Q: What does RPBE give for Sr2HfRuO6 (I4/m)?
A: The net magnetic moment is 0.2 μB per atom.

Task: estimate the DFT (PBEsol) result for cubic Ca3PCl3.
Answer: calculated smallest direct gap 1.657 eV

Q: What does r2SCAN+rVV10 give for 1T-niobium diselenide (-1% biaxial strain in the (0001) plane) (remark: without LO-TO splitting)?
A: The highest zone-center phonon frequency is 315 cm⁻¹.

Q: What does rVV10 give for AsP3 (Cm) (remark: without LO-TO splitting)?
A: The highest zone-center phonon frequency is 428 cm⁻¹.

Task: estimate the DFT-LDA result for HfZrO4 (Pmmn) (+1% uniaxial strain along [100]).
Answer: volume 11 Å³ per atom

Q: What does WC give for KNi2Se2 (I4/mmm)?
A: The density of states within about 0.2 eV of the Fermi level is 1.081 states/eV per atom.

Q: What does DFT (PBE) give for MgZn3O4 (Pm) (+4.5% shear strain between [100] and [001])?
A: The mean electron effective mass is 0.21 electron masses.

Q: What does DFT (PBE) give for C11b FeAl2?
A: The elastic constant C44 is 166.9 GPa, the Poisson's ratio (Hill average) is 0.197, the longitudinal speed of sound in a polycrystal is 7.902 km/s, the transverse speed of sound in a polycrystal is 4.855 km/s and the elastic Debye temperature is 682.2 K.

Task: estimate the SevenNet-0+D3(BJ) (machine-learned potential) result for Ba2BiTaO6 (R-3).
Answer: formation energy -2.7 eV per atom

Q: What does DFT (r2SCAN) give for Sr2H3NO6 (P-62m) (remark: doubtful)?
A: The hole mass (harmonic mean over directions) is 4.257 m_e.

Q: What does DFT (PBEsol) give for Pd2GeSi (P2_1/m) (+2.4% biaxial strain in the (001) plane)?
A: The density of states within about 0.2 eV of the Fermi level is 0.242 states/eV per atom, the energy relative to the unstrained cell is 10.99 meV/atom and the mean in-plane stress, positive in tension is 4.729 GPa.

Task: estimate the DFT-LDA result for In2SeS (P-3m1).
Answer: bulk modulus 32 GPa

Q: What does DFT (r2SCAN) give for CdMnS2 (Cm) (+2.4% uniaxial strain along [100]) (remark: doubtful)?
A: The hole mass (harmonic mean over directions) is 0.596 m_e.

Task: estimate the MACE-MPA-0 (machine-learned potential) result for TiZrO4 (Cmmm).
Answer: formation energy -3.3 eV per atom
As measured, TiZrO4 (Pbcn) has a formation enthalpy of -2024.1 kJ/mol (298 K).

Task: estimate the DFT-LDA result for Al2PAs (R3m) (at 1 GPa).
Answer: volume 21 Å³ per atom

Q: What does LAK give for a 2D sheet of lead sulfide?
A: The calculated smallest direct gap is 2.376 eV.

Q: What does PBE+D3 give for a 2D sheet of SnMgO2 (+3% uniaxial strain along a shortest lattice vector, other dimensions held)?
A: The energy relative to the unstrained cell is 5.889 meV/atom and the uniaxial stress, positive in tension is 1.546 N/m.

Q: What does DFT (r2SCAN) give for a sheet of GeSnS2Se2?
A: The electron affinity is 5.6 eV.

Task: estimate the DFT (PBE) result for A-site-ordered perovskite BaLaCo2O6 (P4/mmm).
Answer: volume 12 Å³ per atom

Q: What does PBE+D3(BJ) give for BCT-zinc oxide?
A: The calculated band gap is 1.0 eV.
Experimentally, ZnO (phase not stated) has a band gap of 3.37 eV (bulk literature value).

Q: What does DFT-LDA give for Ti4InAlN2 (P-6m2) (+2.4% biaxial strain in the (11-20) plane, other dimensions held)?
A: The calculated band gap is 0.0 eV.

Q: What does mBJ give for AlBN2 (P3m1) (+2.4% uniaxial strain along [0001])?
A: The calculated smallest direct gap is 5.719 eV.

Q: What does RPBE give for WReO6 (P4/mmm) (at 10 GPa)?
A: The density of states within about 0.2 eV of the Fermi level is 0.160 states/eV per atom.

Task: estimate the DFT (PBE) result for low quartz (silica) (+0.8% biaxial strain in the (0001) plane) (remark: without LO-TO splitting).
Answer: highest zone-center phonon frequency 1139 cm⁻¹
Experiment gives unstrained SiO2 (P3221) a highest zone-centre phonon of 1157 cm⁻¹ (1.5 K, infrared reflectivity fit).

Task: estimate the r2SCAN+rVV10 result for tolbachite (CuCl2) (C2/m).
Answer: lowest optical phonon at the zone centre (negative if imaginary) 99.16 cm⁻¹

Q: What does DFT-LDA give for Co5NiGe3Si3 (Imm2)?
A: The density of states within about 0.4 eV of the Fermi level is 0.781 states/eV per atom, the spin polarisation near the Fermi level is -12.23 % and the largest spin moment on one atom is 0.342 μB.

Task: estimate the HSE06@PBE result for zinc-blende InP (F-43m).
Answer: calculated smallest direct gap 1.322 eV
Experimentally, it has a band gap of 1.3 eV (sphalerite).

Q: What does DFT (r2SCAN) give for Al7P4As3 (R3m) (R3m order with 14% unlike pairs) (remark: doubtful: it includes the strain energy of another functional's geometry)?
A: The energy relative to the R3m order with 43% unlike pairs is 0.003 meV/atom.

Task: estimate the PBEsol+D3 result for gamma-indium monoselenide.
Answer: volume 28 Å³ per atom

Q: What does DFT (PBE) give for NiAl7 (Cmmm) (-3% uniaxial strain along [100], other dimensions held)?
A: The mean distance to the nearest neighbour is 2.601 Å, the shortest distance from Al to its first shell of neighbours is 2.545 Å and the longest distance from Al to its first shell of neighbours is 3.115 Å.

Q: What does PBE+U give for LiNbV2O8 (Pmmn)?
A: The volume is 13 Å³ per atom.

Q: What does PET-OMat-S (machine-learned potential) give for La2Au2MgSn (P3m1)?
A: The bulk modulus is 56 GPa.